In experiments on RbLaS2 (R-3m), the band gap is 3.84 eV (doped, band edge in photoluminescence excitation). With GW (G0W0 from r²SCAN), we obtain for the (11-20) facet of RbLaS2 (rubidium lanthanum sulfide) in R-3m (4.3 Å slab) (remark: doubtful) a calculated band-gap energy of 5.49 eV.
Calculations on intermetallic Au5Cu2 in C2/c with TM yield a calculated band-gap energy of 0.00 eV.
With hybrid DFT (HSE06), we obtain for intermetallic Sc4FeGa3(110) in P4/mmm (11.3 Å slab) a density of electronic states g(E) within roughly 0.2 eV on either side of the Fermi level of 0.440 states/eV per atom.
Calculations on intermetallic Ta5W4Mo in P4/mmm with DFT (PBEsol) yield a bulk modulus B of 261 GPa.
In the lab, CuInS2 (I-42d) shows a band gap of 1.5 eV (chalcopyrite). With TM, we obtain for chalcopyrite CuInS2 (remark: doubtful: the gap is so narrow that the bands may be crossed or inverted) a calculated band-gap energy of 0.14 eV.
Calculations on a Ga(In) center in intermetallic Np2Ni2In in P4/mbm (1 in every 6 substituted) with DFT (PBEsol) (remark: not the ground state) yield a density of electronic states g(E) within roughly 0.4 eV on either side of the Fermi level of 2.659 states/eV per atom, a spin polarization near EF of 72.76 %, a cell spin magnetic moment of 42.78 Bohr magnetons and a maximum atom-resolved spin moment of 3.177 Bohr magnetons.
With DFT (r2SCAN), we obtain for a neutral v(Ga) center (next to 4 P) in InGa3P3Sb in Pm (simulation box of 32 atoms) an average outward displacement of the defect's nearest neighbors of -0.063 Å and a largest atomic shift in the host crystal of 0.228 Å.
Calculations on a Cd(Li) center (6-fold site) in Li2CrCl4 (lithium chromium chloride) in C2/c (1 in every 8 substituted) with DFT-LDA (remark: not the ground state; doubtful) yield a calculated largest eigenvalue gap in the neighborhood of the Fermi level of 0.463 eV.
Calculations on Ba2AuCu in Pmc21 with DFT (r2SCAN) yield a lattice constant a of 4.711 Å, a b of 6.463 Å and a cell length c of 8.630 Å.
With vdW-DF, we obtain for Re substituting for W in SrWO4 in C2/c (1 in 4) a calculated largest eigenvalue gap in the neighborhood of the Fermi level of 3.315 eV and a calculated gap between the highest occupied and lowest unoccupied levels of 0.458 eV.
Calculations on the (100) facet of V8AlGe2 (vanadium aluminum germanide) in C2/m (10.8 Å slab) with hybrid DFT (HSE06) (remark: doubtful: it includes the strain energy of another functional's geometry) yield a surface energy of 2.31 J/m².
With DFT (PBEsol), we obtain for a neutral H(i) center in CsNaSe (cesium sodium selenide) in P4/nmm (simulation box of 24 atoms) a cell spin magnetic moment of 1 Bohr magnetons and a maximum atom-resolved spin moment of 0.258 Bohr magnetons.
With DFT (r2SCAN), we obtain for In2GaN3 (indium gallium nitride) in P-3m1 a volume of 11.6 Å^3/atom.
Calculations on C substituting for N in Ca2CoNiN2 in P42/mnm (1 in 8) with DFT (PBEsol) yield a substitution energy E_sub of 2.13 eV.
With PET-MAD-S 1.6 (machine-learned potential), we obtain for FrCuF3 in I4/mcm a volume of 17.3 Å^3/atom.
With r²SCAN+SOC, we obtain for intermetallic TiTaMo2(110) in P4mm (11.1 Å slab) (remark: doubtful: it includes the strain energy of another functional's geometry) a surface energy of 2.57 J/m².